At the r2SCAN+SOC level, the hafnium gallium nitride Hf5GaN4 (I4/m) (external pressure of 6 GPa) shows a cell volume per atom of 12.8 Å³ per atom.
According to optB88-vdW, Sr3SeTe2 (Immm) has a cell volume per atom of 35.3 Å³ per atom.
At the r2SCAN meta-GGA level, the cobalt aluminum silicide Co2Al2Si (P-3m1) (uniaxially strained by -2% along [0001]) shows a cell volume per atom of 12.5 Å³ per atom.
At the HSE06 hybrid DFT level, the W-Cr compound W3Cr5 (P4/mmm) shows a cell volume per atom of 13.0 Å³ per atom.
At the rigid-ion Morse (force field) level, the calcium strontium oxide Ca2SrO3 (P-3m1) shows a cell volume per atom of 14.6 Å³ per atom.
At the r2SCAN meta-GGA level, Nb4C3N (Fmm2) shows a cell volume per atom of 11.4 Å³ per atom.
At the SevenNet-0 (machine-learned potential) level, SrInGeH (P3m1) shows a cell volume per atom of 22.3 Å³ per atom.
At the PET-OMat-S (machine-learned potential) level, the titanium niobium silicide TiNb2Si2 (P4/mbm) shows a cell volume per atom of 15.8 Å³ per atom.
According to r2SCAN+rVV10, the yttrium aluminum nitride Y3AlN (Pm-3m) (biaxially strained by -1.6% in the (111) plane) has a cell volume per atom of 21.0 Å³ per atom.
According to r2SCAN meta-GGA, CuNbO3 (C2/m) (+0.8% biaxial strain in the (001) plane) has a cell volume per atom of 13.9 Å³ per atom. Experimentally, unstrained CuNbO3 (C2/m) has a volume of 13.54 Å³/atom (diffraction).
At the r2SCAN meta-GGA level, the vanadium molybdenum nitride VMo3N4 (P-6m2) shows a cell volume per atom of 9.6 Å³ per atom.
According to r2SCAN meta-GGA, SrSiF6 (Fm-3m) has a cell volume per atom of 17.2 Å³ per atom.
According to SevenNet-0 (machine-learned potential), Ni2SiO4 (Fd-3m) has a cell volume per atom of 9.6 Å³ per atom. Experiment gives Ni2SiO4 (Fd-3m) a volume of 9.30 Å³/atom (296 K, diffraction).
According to WC, MgZnO2 (R3m) (at 2.5 GPa) has a cell volume per atom of 11.8 Å³ per atom.
At the r2SCAN+D4 level, the potassium copper chloride KCuCl2 (I-42d) (biaxially strained by -0.75% in the (001) plane) shows a cell volume per atom of 23.4 Å³ per atom.
At the SevenNet-l3i5+D3(BJ) (machine-learned potential) level, zinc indium selenide (R3m) shows a cell volume per atom of 26.3 Å³ per atom. As measured, ZnIn2Se4 (I-4) has a volume of 26.60 Å³/atom (diffraction).
At the PET-OMAD-S (machine-learned potential) level, the Ca-Pt-Au-Al compound Ca2Pt3Au3Al4 (Cmmm) shows a cell volume per atom of 18.2 Å³ per atom.
According to DFT (PBEsol), ScAl3N4 (Pm) has a cell volume per atom of 11.3 Å³ per atom.
At the DFT (PBEsol) level, the Ba-Mg-Ca compound Ba2MgCa (Imm2) shows a cell volume per atom of 40.3 Å³ per atom.
At the r2SCAN+rVV10 level, TiHfSe2Te2 (Pm) shows a cell volume per atom of 26.4 Å³ per atom.
According to B3PW91, TlMgYCl6 (P312) has a cell volume per atom of 31.6 Å³ per atom.
According to MACE-MPA-0 (machine-learned potential), the Ti-Pt-Au compound TiPtAu (P4/nmm) has a cell volume per atom of 16.6 Å³ per atom.
At the r2SCAN meta-GGA level, ordered Mg0.75Zn0.25O (P3m1) shows a cell volume per atom of 11.8 Å³ per atom.
According to DFT (PBEsol), Mo4Sr2Si3GeC2 (I4mm) has a cell volume per atom of 16.3 Å³ per atom.
According to DFT (PBEsol), the vanadium chromium boride VCrB2 (Amm2) has a cell volume per atom of 8.5 Å³ per atom.
According to r2SCAN meta-GGA, the hafnium niobium titanium nitride Hf2NbTiN4 (Pmm2) has a cell volume per atom of 10.9 Å³ per atom.
According to MS1, AlYPAs (R3m) has a cell volume per atom of 27.2 Å³ per atom.
At the TM level, lithium tetraiodoaluminate (I-4) (biaxially strained by -0.5% in the (100) plane) (remark: doubtful: the cell may not be fully relaxed) shows a cell volume per atom of 37.6 Å³ per atom.
At the DFT (PBEsol) level, the Ca-Ga-Al compound CaGa3Al (I4mm) (external pressure of 4 GPa) shows a cell volume per atom of 18.8 Å³ per atom.
At the r2SCAN meta-GGA level, the Ta-Cu-Zn compound TaCu2Zn3 (P4/mmm) shows a cell volume per atom of 13.5 Å³ per atom.
At the r2SCAN meta-GGA level, CaLa2GeN (P4/mmm) shows a cell volume per atom of 24.3 Å³ per atom.
At the PET-OMAD-S (machine-learned potential) level, TiW2CN2 (Amm2) shows a cell volume per atom of 10.0 Å³ per atom.